DFT results

## Co2Pd4Ni3 [C2/m, No. 12]
PET-OMat-S (machine-learned potential) results
volume: 13.0 Å³ per atom

## GeSi3C3 [R3m, No. 160], at a pressure of 10 GPa
PBEsol results
density of states within about 0.4 eV of the Fermi level: 0.200 states/eV per atom

## CoPtPdNi [P2/m, No. 10]
PBEsol results
volume: 12.9 Å³ per atom

## ordered In0.6Ga0.4As [C2, No. 5], +2.4% biaxial strain in (100), no Poisson relaxation
PBEsol results
energy relative to the unstrained cell: 11.66 meV/atom
mean in-plane stress, positive in tension: 3.024 GPa

## Ti4MnCu3 [P4/mmm]
r2SCAN results
volume: 14.0 Å³ per atom

## lithium nitride [P6/mmm, No. 191], under biaxial strain of +1% in the (0001) plane
GW (G₀W₀@PBE) results
theoretical band gap: 1.75 eV
lab value: unstrained Li3N (P6/mmm): band gap 2.2 eV (300 K)

## zinc gallium selenide [Fd-3m, No. 227], uniaxial strain ∥ [110]: -4.5%
HSE06 results
volume: 21.5 Å³ per atom

## Hf6RhPb2 [P-62m, No. 189], +2% strain along [0001], no Poisson relaxation
r2SCAN results
density of states within about 0.2 eV of the Fermi level: 0.749 states/eV per atom
uniaxial stress, positive in tension: 2.892 GPa

## AlB3NP3 [Pm, No. 6]
PBEsol results
formation energy: -0.17 eV per atom

## K2CuAgHf2S6 [Amm2, No. 38]
AM05 results
remark: doubtful: it includes the strain energy of another functional's geometry
formation energy: -1.23 eV per atom

## Li4Ga2Al2Se3S5 [P1, No. 1]
PET-MAD-S 1.6+D3(BJ) (machine-learned potential) results
remark: without LO-TO splitting
highest zone-center phonon frequency: 456 cm⁻¹

## Ba2ZnSeO6 [Fm-3m, No. 225]
MACE-MPA-0 (machine-learned potential) results
longitudinal speed of sound in a polycrystal: 5.030 km/s
transverse speed of sound in a polycrystal: 2.554 km/s
elastic Debye temperature: 359.3 K

## NiMoF6 [R-3, No. 148], uniaxial strain ∥ [0001]: +2.4%
HSE06 results
lattice constant a: 5.146 Å
lattice constant c: 14.23 Å
density: 4.101 g/cm³
mean distance to the nearest neighbour: 1.960 Å
shortest distance from Mo to its first shell of neighbours: 1.952 Å
longest distance from Mo to its first shell of neighbours: 1.952 Å

## Cd3Hg2Se4Te [R3m, No. 160]
HSE06 results
formation energy: -0.55 eV per atom

## CaAgAs [P-6m2, No. 187]
PBEsol results
longitudinal speed of sound in a polycrystal: 4.167 km/s
transverse speed of sound in a polycrystal: 2.195 km/s
elastic Debye temperature: 259.4 K
lab value: CaAgAs (P-62m): Debye temperature 278 K (single crystal, calorimetric, low-temperature Cp/T fit with T^3 and T^5 terms)

## CoAgSn6 [R-3, No. 148]
r2SCAN results
volume: 24.3 Å³ per atom

## Nb2Co3Zn2 [R-3m, No. 166], non-spin-polarized
PBEsol results
lattice constant a: 4.172 Å
lattice constant c: 19.00 Å
density: 8.580 g/cm³
mean distance to the nearest neighbour: 2.436 Å

## C6HBr2N3O6 [C2]
HSE06+D3 results
remark: doubtful
hole mass (harmonic mean over directions): 4.131 m_e

## CuAl6 [C2/m], at 5 GPa
SCAN+rVV10 results
volume: 14.5 Å³ per atom

## TiBi2FeO6 [R-3, No. 148], +3% biaxial strain in (0001), no Poisson relaxation
PBEsol results
largest spin moment on one atom: 3.582 μB
energy relative to the unstrained cell: 19.49 meV/atom
mean in-plane stress, positive in tension: 8.568 GPa

## MgYPd5AsP [P4mm, No. 99]
PBEsol results
density of states within about 0.2 eV of the Fermi level: 0.263 states/eV per atom

## zinc metastannate [Amm2, No. 38]
SOGGA results
remark: without LO-TO splitting
highest zone-center phonon frequency: 719 cm⁻¹

## strontium digallide [P6/mmm, No. 191], +4.5% strain along [1-100], no Poisson relaxation
r2SCAN results
mean distance to the nearest neighbour: 2.839 Å
shortest distance from Sr to its first shell of neighbours: 3.470 Å
longest distance from Sr to its first shell of neighbours: 3.540 Å

## Sc4Mn2Fe2Si3Ge [Pm, No. 6], under biaxial strain of +3% in the (010) plane
MACE-MPA-0 (machine-learned potential) results
remark: doubtful: it relaxed to a cell whose proportions differ from the given one's by over 8%
volume: 15.8 Å³ per atom

## Pt3Ag5 [Cmmm]
r2SCAN results
formation energy: 0.00 eV per atom

## Cs2IrCl2Br4 [I4/mmm]
v2-sregTM results
density of states within about 0.2 eV of the Fermi level: 0.762 states/eV per atom
spin polarisation near the Fermi level: -86.59 %
largest spin moment on one atom: 0.596 μB

## Mg2Ta2Sc [I4/mmm, No. 139]
HSE06 results
density of states within about 0.2 eV of the Fermi level: 0.395 states/eV per atom

## ZrS2 [P63mc]
r2SCAN+D3(BJ) results
volume: 23.0 Å³ per atom

## Fe3GaN [Cmcm, No. 63], +1.5% biaxial strain in (001), no Poisson relaxation
PET-OMat-S (machine-learned potential) results
energy relative to the unstrained cell: 5.135 meV/atom
mean in-plane stress, positive in tension: 4.812 GPa

## Sc4WMn5 [P4/mmm]
PBEsol results
density of states within about 0.2 eV of the Fermi level: 1.164 states/eV per atom
spin polarisation near the Fermi level: -44.55 %
shear modulus (Hill average): 57.41 GPa
Young's modulus (Hill average): 147.8 GPa
elastic constant C11: 223.8 GPa
elastic constant C12: 90.67 GPa

## TiPt2S4Te2 [C2/m]
r2SCAN+D3(BJ) results
theoretical smallest direct gap: 0.394 eV

## NbC [P-6m2]
r2SCAN results
lattice constant a: 3.059 Å
lattice constant c: 2.862 Å
density: 7.512 g/cm³
mean distance to the nearest neighbour: 2.273 Å
shortest distance from C to its first shell of neighbours: 2.273 Å
longest distance from C to its first shell of neighbours: 2.273 Å
lab value: NbC (B1, Fm-3m): density 7.798 g/cm³ (X-ray density)